[HSE06+D3(BJ)] HgSe (mercury selenide) (Pnma), (100) biaxial strain, ε = -2.25%: atomic volume = 26 Å³/atom; vs measured: unstrained HgSe (F-43m): volume 28.15 Å³/atom (diffraction)
[PET-MAD-S 1.6 (machine-learned potential)] Zr₂GeC (R3̄m): enthalpy of formation = -0.9 eV per atom